HISS gives Zr2MnRh (P4/mmm) (remark: doubtful) a density of states within about 0.2 eV of the Fermi level of 0.224 states/eV per atom.
DFT (r2SCAN) predicts that a (001) slab of Rh2Ru (No. 139) (film thickness 5.7 Å) has a density of states within about 0.2 eV of the Fermi level of 1.279 states/eV per atom.
r²SCAN+D3(BJ) predicts that the (10-10) surface of In3Se (R-3m) (5.7 Å film) has a density of states within about 0.2 eV of the Fermi level of 0.299 states/eV per atom.
DFT (LDA) predicts that a thin (10-10)-oriented layer of GaAu (~10 Å thick, outermost Ga replaced by Pb) (remark: doubtful) has a density of states within about 0.2 eV of the Fermi level of 0.385 states/eV per atom.
Experiment gives CaCo2As2 (I4/mmm) an ordered moment of 0.37 μB (for Co, 10 K, saturation magnetisation). DFT (r2SCAN) gives CaCo2As2 (P4/nmm) a density of states within about 0.2 eV of the Fermi level of 0.532 states/eV per atom, a spin polarisation near the Fermi level of -3.98 % and a largest spin moment on one atom of 0.821 μB.
optB88-vdW predicts that a (110) slab of PdSc2Mg2 (No. 139) (film thickness 9.2 Å) (remark: doubtful) has a density of states within about 0.2 eV of the Fermi level of 0.781 states/eV per atom.
HISS predicts that a (0001) slab of body-centered cubic vanadium (film thickness 10.6 Å) has a density of states within about 0.2 eV of the Fermi level of 0.870 states/eV per atom.
DFT (r2SCAN) predicts that TaRh (P4/nmm) has a density of states within about 0.2 eV of the Fermi level of 0.844 states/eV per atom.
DFT-PBEsol gives a thin (001)-oriented layer of ScTbGe (~8 Å thick, outermost Tb replaced by Y) (remark: doubtful) a density of states within about 0.2 eV of the Fermi level of 1.546 states/eV per atom.
DFT (r2SCAN) predicts that a (11-20) slab of BiHf4AsP2 (No. 187) (film thickness 7.5 Å) has a density of states within about 0.2 eV of the Fermi level of 0.544 states/eV per atom.
DFT (r2SCAN) predicts that a (001) slab of Sc3Se2S2 (No. 12) (film thickness 19.1 Å) has a density of states within about 0.2 eV of the Fermi level of 0.310 states/eV per atom.
DFT (r2SCAN) gives a (110) slab of InNb2Ti2 (No. 12) (film thickness 12.7 Å) a density of states within about 0.2 eV of the Fermi level of 1.237 states/eV per atom.
DFT-PBEsol gives a (10-10) slab of Ga2IrBa (No. 166) (film thickness 12.3 Å) a density of states within about 0.2 eV of the Fermi level of 0.608 states/eV per atom.
DFT-PBEsol predicts that a (001) film of TaMo (about 11 Å thick ({110} on the underlying cubic axes)) has a density of states within about 0.2 eV of the Fermi level of 0.759 states/eV per atom.
DFT-PBEsol predicts that a (11-20) slab of CuNiLa2Ge2 (No. 187) (film thickness 4.2 Å) has a density of states within about 0.2 eV of the Fermi level of 1.108 states/eV per atom.
mBEEF predicts that the (110) surface of WIrCo2 (Cmcm) (9.1 Å film) has a density of states within about 0.2 eV of the Fermi level of 0.635 states/eV per atom, a spin polarisation near the Fermi level of -8.90 % and a largest spin moment on one atom of 1.534 μB.